First-principles data

| compound | space group | case | theory | remark | result | expt. |
|---|---|---|---|---|---|---|
| CaY2Pd | P4/mmm | - | r2SCAN+rVV10 | - | electronic density of states near the Fermi level (within about 0.4 eV) 0.956 states/eV per atom | - |
| V4AuAlB2 | Amm2 | - | LDA | - | electronic density of states near the Fermi level (within about 0.4 eV) 0.589 states/eV per atom | - |
| HfCoSn | P-62c | - | HISS | - | electronic density of states near the Fermi level (within about 0.4 eV) 0.253 states/eV per atom | - |
| Sc2PdAu | P4/mmm | lutetium substituting for scandium (Lu(Sc)), 1 in 16 | r²SCAN | - | substitution energy E_sub -0.03 eV | - |
| TmVO4(100) surface | I41/amd | 3.5 Å film | GGA-PBEsol | - | CBM depth below vacuum 6.34 eV | - |
| SrMgZnGe2 | F222 | - | GGA-PBEsol | - | a-axis lattice constant 6.184 angstrom; length of lattice vector b 6.187 angstrom; lattice parameter c 11.13 angstrom; crystal density 5.029 g/cm³; mean NN distance 2.750 angstrom; Sr–neighbour distance averaged over the 16 closest atoms 3.442 angstrom | - |
| Cs2Ga3 | Fmmm | - | r²SCAN | - | a-axis lattice constant 8.768 angstrom; length of lattice vector b 8.768 angstrom; lattice parameter c 16.63 angstrom | - |
| La3Pd2CuIn3 | P31m | neutral copper-on-indium antisite defect (Cu(In)), 27-atom cell, from the pure elements | HSE | doubtful: it includes the strain energy of another functional's geometry | formation energy E_f 1.19 eV | - |
| ordered Hf0.75Ti0.25Se2 | P-3m1 | phosphorus substituting for selenium (P(Se)) (site 3 of 4), 1 in 24 | HSE06+D3(BJ) | - | computed maximum gap around the Fermi energy 0.329 eV; computed ε(lowest unoccupied) − ε(highest occupied) 0.000 eV | - |
| MoB | Pnma | - | r²SCAN | - | electronic density of states near the Fermi level (within about 0.4 eV) 0.505 states/eV per atom; shear modulus (VRH average) 151.0 GPa; E_VRH 391.9 GPa; Poisson's ratio (Hill) 0.297; polycrystalline longitudinal sound velocity 7.813 km s⁻¹; transverse acoustic velocity vT in polycrystalline form 4.197 km s⁻¹ | MoB (α, I41/amd): Young's modulus = 345 GPa (298 K) |
| MgCd2Cl6 | - | free-standing 2D crystal | GGA-PBEsol | - | E_vac − E_VBM 7.89 eV | - |
| ordered PtSSe0.5Te0.5 | P3m1 | neutral hydrogen at an interstitial site (H(i)), 36-atom cell, from the pure elements | PET-OMAD-S (machine-learned potential) | doubtful: it includes the strain energy of another functional's geometry | formation energy E_f 0.19 eV | - |
| BaLaTe2 | R-3m | (10-10) surface, 8.0 Å film | r2SCAN+SOC | - | work function 3.00 eV | - |
| Au3Sn2Sb | - | (110) slab, about 13 Å thick (on the ordered crystal's own axes) | HISS | doubtful | electronic density of states near the Fermi level (within about 0.2 eV) 0.354 states/eV per atom | - |
| Mn3AuN | Pm-3m | carbon substituting for nitrogen (C(N)), 1 in 8 | r²SCAN | not the ground state | a-axis lattice constant 4.022 angstrom; ⟨dNN⟩ (dopant site, 6-fold coordination) 2.004 angstrom; per-atom volume change ΔV/V0 0.245 % | - |
| BaAu2GaGe | Cmme | tin substituting for gallium (Sn(Ga)), 1 in 6 | r²SCAN | - | electronic density of states near the Fermi level (within about 0.4 eV) 0.454 states/eV per atom | - |
| ordered GaP0.2As0.8(100) surface | Imm2 | 4.0 Å film | PBEsol+D3(BJ) | doubtful: it includes the strain energy of another functional's geometry | surface energy 0.88 J m⁻² | - |
| Pd5SnGe | P4/mmm | neutral Pd vacancy (11-fold site), 28-atom cell | HSE03 | - | electronic density of states near the Fermi level (within about 0.4 eV) 0.205 states/eV per atom | - |
| AgCu7 | - | (100) slab, about 7 Å thick | HSE | - | work function 4.26 eV | - |
| CaIr2RhAl4 | R-3m | (10-10) surface, 3.6 Å film | r²SCAN | - | surface energy 1.84 J m⁻² | - |
| YCu3P2(001) surface | C2/m | 12.7 Å film | HSE | - | computed energy gap 0.00 eV | - |
| CsSbF4 | C2 | (100) surface, 11.3 Å film | HSE03 | - | computed energy gap 5.45 eV | - |
| TiTaAlC | P-6m2 | N substituting for C, 1 in 8 | r²SCAN | - | a-axis lattice constant 3.048 angstrom; lattice parameter c 13.85 angstrom; ⟨dNN⟩ (dopant site, 6-fold coordination) 2.134 angstrom; per-atom volume change ΔV/V0 -0.539 % | - |
| InGa2Al4N7 | R3m | neutral aluminum vacancy defect (Vac(Al)) (site 4 of 4), 42-atom cell | r²SCAN | doubtful: the moment doesn't fit the electron count, so bands are partly filled on this k-mesh | cell spin magnetic moment 2.75 μ_B; max. atomic spin moment ms 0.651 μ_B | - |
| MgNi2As | Cmcm | - | GGA-PBEsol | - | electronic density of states near the Fermi level (within about 0.2 eV) 0.478 states/eV per atom | - |
| Au3InGaSb | - | (100) slab, about 8 Å thick (on the ordered crystal's own axes), with Al for the outermost In | GGA-PBEsol | - | work function 4.35 eV | - |
| Co2AgAl4(11-20) surface | R3m | 7.0 Å film | WC | - | work function 4.02 eV | - |
| Ni2AuGa | P4/mmm | - | HSE12 | - | electronic density of states near the Fermi level (within about 0.4 eV) 0.220 states/eV per atom | - |
| NaInO2 | R-3m | - | HSEsol | - | computed energy gap 3.44 eV | optical gap = 3.85 eV (from a Tauc plot, at an unstated temperature, by diffuse reflectance, on a powder) |
| GeSi7 | Pmma | neutral Ge-on-Si antisite (site 2 of 5), 32-atom cell | HSEsol | - | computed maximum gap around the Fermi energy 0.992 eV; computed ε(lowest unoccupied) − ε(highest occupied) 0.992 eV | - |
| CaPdAg | Imma | - | GAM | - | cell volume per atom 22.5 Å3/atom | - |
| Li5CrCl8 | Cmmm | - | MS1 | - | max. atomic spin moment ms 2.905 μ_B | - |